Computed values

Compound & Space group & Case & lab value & Theory & Remark & Result \\
\hline
cadmium chloride (CdCl2) & R-3m & under biaxial strain of +1% in the (0001) plane & unstrained CdCl2 (R-3m): volume 24.94 Å³/atom (diffraction) & PBE+D3(BJ) & - & mean atomic volume 25.3 A^3/atom \\
L10 AuAg & - & +1.5% axial strain in the [100] direction & - & LDA & - & DOS near E_F (about ±0.2 eV) 0.291 states/eV per atom; average Fermi velocity 12.21 10⁵ m/s \\
Ca2Zn3O5 & R3m & - & - & PBEsol & - & electron effective mass m* 0.24 m0 \\
InSe & - & sheet & - & PBE+D3(BJ) & - & CBM depth below vacuum 4.30 eV \\
aluminum tantalate (AlTaO4) & C2/m & ε = -2.25% along [010], all other strain components zero & - & PBEsol & doubtful & electron effective mass m* 1.22 m0 \\
Sb4Se3SI4 & Pm & -1% uniaxial strain along [100] & - & PET-OMAD-S+D3(BJ) (machine-learned potential) & - & mean atomic volume 27.6 A^3/atom \\
LuHg & Pm-3m & cell parameters taken from LuAu & - & PBEsol & - & DOS near E_F (about ±0.2 eV) 0.749 states/eV per atom; average Fermi velocity 4.814 10⁵ m/s \\
CdMgSSe & P3m1 & +1.5% uniaxial strain along [1-100], other dimensions held & - & HSE06 & - & calculated band gap 2.12 eV \\
YGaN2 & P3m1 & cell parameters taken from InGaN2 & - & HSEsol & - & calculated band gap 2.42 eV \\
InScAl2N4 & P3m1 & -1% biaxial strain in the (10-10) plane & - & r2SCAN & - & hole effective mass (harmonic mean over directions) 0.855 m0; E(ε) − E(0) 2.388 meV atom⁻¹; half-trace of the in-plane stress tensor (compression negative) -3.042 GPa \\
ordered Ta0.5Nb0.5P & Pc & under biaxial strain of +3% in the (001) plane & - & PBEsol & - & E(ε) − E(0) 32.78 meV atom⁻¹; half-trace of the in-plane stress tensor (compression negative) 11.34 GPa \\
BaSnO2Te & P4/mmm & - & - & PBE+D3(BJ) & - & formation energy -1.17 eV per atom \\
TiSiC2 & P63mc & - & - & PBEsol & doubtful & hole effective mass (harmonic mean over directions) 1.560 m0 \\
SbSBr & Pnma & - & band gap 2.22 eV & PBE+D3(BJ) & - & calculated minimum direct energy gap 1.808 eV \\
In2GaAl3S9 & - & 2D sheet, cell parameters taken from In2GaSb3S9 & - & PBEsol & - & calculated minimum direct energy gap 1.972 eV \\
PbHgSSe & R3m & P = 1 GPa & - & rev-vdW-DF2 & - & mean atomic volume 31.3 A^3/atom \\
InGa2AlO6 & Cm & - & - & LDA & - & calculated band gap 1.91 eV \\
W3VGeSi7 & Cm & - & - & LAK & doubtful: it includes the strain energy of another functional's geometry & formation energy -0.19 eV per atom \\
WMoS4 & P-6m2 & +2.4% biaxial strain in the (0001) plane & - & PBE+D3(BJ) & - & electron effective mass m* 0.61 m0 \\
Cs2WF4Cl2 & P4/mmm & - & - & PBEsol & - & mean atomic volume 21.4 A^3/atom \\
ordered AlSb0.25As0.75 & P-43m & under biaxial strain of +0.75% in the (001) plane & - & r2SCAN & - & lowest zone-centre optic mode frequency (negative when imaginary) 91.50 cm^-1 \\
cubic titanium carbide & - & P = 3 GPa & TiC (Fm-3m) at ambient pressure: a = 4.326 Å, density 4.94 g/cm³ (theoretical density) & r2SCAN & - & unit cell dimension a 4.317 angstrom; volumetric mass density 4.944 g/cm^3; mean nearest-neighbor separation 2.158 angstrom; shortest Ti–neighbor distance in the first coordination shell 2.158 angstrom; d_max from Ti to its first coordination shell 2.158 angstrom; relative change in volume ΔV/V_0 -1.119 % \\
InAgO & F-43m & - & - & PBE & - & formation energy -0.25 eV per atom \\
In2GaAlSb4 & Pm & - & - & PET-OMAD-S (machine-learned potential) & - & lowest zone-centre optic mode frequency (negative when imaginary) 36.98 cm^-1 \\